Simulation summary

DFT-PBEsol gives hexagonal close-packed nickel (remark: doubtful: it includes the strain energy of another functional's geometry) an energy relative to fcc of 27.78 meV atom⁻¹.

GFN1-xTB (tight binding) predicts that ordered Sn$_{0.5}$Si$_{0.5}$ [Pmma, orthorhombic] has a mean atomic volume of 27.2 Å^3/atom.

In experiments on MgAg (Pm-3m) at ambient pressure, the band gap is 0 eV (metallic, no gap). PBEsol+D3(BJ) predicts that beta′-MgAg (under an applied pressure of 4 GPa) has a calculated band gap of 0.00 eV.

SevenNet-l3i5 (machine-learned potential) gives Fe4Co3 [R3] (at 5 GPa) a mean atomic volume of 11.3 Å^3/atom.

PBE+SOC gives ZrTiN2 [P-6m2] (remark: doubtful) an average band velocity magnitude at E$_{F}$ of 4.249 10⁵ m/s.

DFT-PBEsol predicts that LaFeAl$_{2}$O$_{6}$ [I$\bar{4}$2m, tetragonal] (remark: not the ground state) has a ΔE$_{f}$ of -2.60 eV/atom.

r2SCAN+rVV10 predicts that ordered LiTa$_{0.5}$Nb$_{0.5}$O$_{3}$ [C2, monoclinic] has a calculated band gap of 4.06 eV.

DFT-PBEsol gives CdSnSTe [P3m1, trigonal] (in the CdHgSTe lattice) (remark: doubtful) an electronic DOS in a window of about ±0.2 eV centered on the Fermi energy of 0.117 states/eV per atom.

DFT-PBEsol gives zhangpeishanite (BaFCl) a reciprocal of the direction-averaged inverse hole effective mass of 1.408 m_e.

DFT-PBEsol predicts that HgZn$_{5}$S$_{6}$ [P3m1, trigonal] has an a-axis lattice constant of 3.835 Å, a c-axis lattice parameter of 19.01 Å, a density of 4.939 g/cm3 and an average nearest-neighbor distance of 2.332 Å.

DFT-PBE gives Zr$_{3}$Mo$_{3}$Si$_{2}$ [R32, rhombohedral] (biaxially strained by -1% in the (0001) plane) an electronic DOS in a window of about ±0.2 eV centered on the Fermi energy of 1.087 states/eV per atom.

DFT-PBEsol gives Sr2Fe2OS2F2 [I4/mmm] (spins alternating (101) planes) a calculated band gap of 0.00 eV.

DFT-PBE gives TaZr$_{2}$TiO$_{8}$ [C2/m, monoclinic] a largest on-site spin moment of 0.627 μB.

DFT-PBE predicts that ordered Ge$_{0.5}$Si$_{0.5}$O$_{2}$ [P$\bar{3}$m1, trigonal] (under an applied pressure of 2 GPa) (remark: doubtful) has a c-axis lattice parameter of 9.022 Å and an average nearest-neighbor distance of 1.664 Å.

GLLB-SC gives BeCd2HgSe4 [Pmm2] a reciprocal of the direction-averaged inverse hole effective mass of 0.271 m_e.

WC gives YAu$_{2}$Tl [Fm$\bar{3}$m, cubic] (under an applied pressure of 1.5 GPa) an electronic DOS in a window of about ±0.2 eV centered on the Fermi energy of 0.441 states/eV per atom and an average band velocity magnitude at E$_{F}$ of 8.572 10⁵ m/s.

PET-OMat-S (machine-learned potential) predicts that Sb$_{3}$N$_{5}$ [Cmcm, orthorhombic] (uniaxially strained by +2.4% along [001]) has a mean atomic volume of 14.3 Å^3/atom.

MACE-MPA-0 (machine-learned potential) gives Cu3HgC [Pm-3m] (+2.4% biaxial strain in the (001) plane, other dimensions held) (remark: without LO-TO splitting) a maximum zone-center phonon frequency (no LO-TO splitting) of 426 cm^-1.

SevenNet-0 (machine-learned potential) predicts that VNbSi$_{4}$ [C2/m, monoclinic] (remark: without LO-TO splitting) has a maximum zone-center phonon frequency (no LO-TO splitting) of 323 cm^-1.

DFT-PBEsol predicts that GaNbCGe [P3m1, trigonal] has an electronic DOS in a window of about ±0.2 eV centered on the Fermi energy of 0.475 states/eV per atom.

PBE0@PBE predicts that Sr2LaRuO6 [R-3, no. 148] (+1.5% isotropic strain within the (11-20) plane) has a calculated band gap of 3.05 eV.

rev-vdW-DF2 predicts that GeBi$_{3}$SbTe$_{7}$ [P3m1, trigonal] has an a-axis lattice constant of 4.367 Å, a c-axis lattice parameter of 23.90 Å, a density of 7.211 g/cm3 and an average nearest-neighbor distance of 3.071 Å.

DFT-PBE gives Bi$_{2}$FeAlO$_{6}$ [P4/mmm, tetragonal] (under an applied pressure of 12 GPa) an a-axis lattice constant of 3.738 Å, a c-axis lattice parameter of 7.535 Å, a density of 9.410 g/cm3, an average nearest-neighbor distance of 2.021 Å, a minimum distance from Al to its nearest neighbors of 1.858 Å and a maximum first-shell Al–neighbour separation r$_{max}$ of 1.869 Å.

DFT (LDA) predicts that PbHgSSe [R3m, rhombohedral] (under an applied pressure of 3 GPa) has a calculated band gap of 0.38 eV.

PET-MAD-S 1.6 (machine-learned potential) predicts that InGaAl2Se6 [R3] (-1% uniaxial strain along [11-20]) has an E$_{strained}$ − E$_{unstrained}$ of 0.636 meV atom⁻¹ and a uniaxial tensile stress (negative in compression) of -0.927 GPa.

In the lab, SnP3 (R-3m) at ambient pressure shows a volume of 20.65 Å³/atom (diffraction). PET-MAD-S 1.6 (machine-learned potential) gives tin triphosphide [R$\bar{3}$m, rhombohedral] (under an applied pressure of 2 GPa) a mean atomic volume of 20.1 Å^3/atom.

GFN1-xTB (tight binding) gives ordered Sn$_{0.2}$Si$_{0.8}$C [P3m1, trigonal] (uniaxially strained by +4.5% along [11$\bar{2}$0]) a calculated band gap of 1.73 eV.

GFN1-xTB (tight binding) predicts that rock-salt indium nitride (biaxially strained by -2.25% in the (001) plane) has a lowest Γ-point phonon frequency excluding acoustic modes (imaginary reported as negative) of 218.2 cm^-1.

DFT-PBE gives Ba$_{2}$TiNbO$_{6}$ [P4/mmm, tetragonal] a density of 6.229 g/cm3, an average nearest-neighbor distance of 2.198 Å, an a-axis lattice constant of 4.086 Å, a c-axis lattice parameter of 8.167 Å and an average nearest-neighbor distance at the 6-coordinate Nb site of 2.040 Å.

PET-OMat-S (machine-learned potential) gives HfTiAl$_{3}$C$_{4}$ [P$\bar{6}$m2, hexagonal] a Hill-averaged shear modulus G$_{H}$ of 140.3 GPa, a Hill Young's modulus E$_{H}$ of 337.1 GPa, a C$_{11}$ of 389.1 GPa, a C$_{12}$ of 128.9 GPa, a C$_{13}$ of 86.58 GPa and a C$_{33}$ of 325.0 GPa.

SevenNet-0 (machine-learned potential) gives LuGa$_{3}$O$_{6}$ [Cm, monoclinic] (remark: without LO-TO splitting) a maximum zone-center phonon frequency (no LO-TO splitting) of 714 cm^-1.

PET-OMAD-S (machine-learned potential) gives PtAu [P4/mmm, tetragonal] a mean atomic volume of 15.9 Å^3/atom.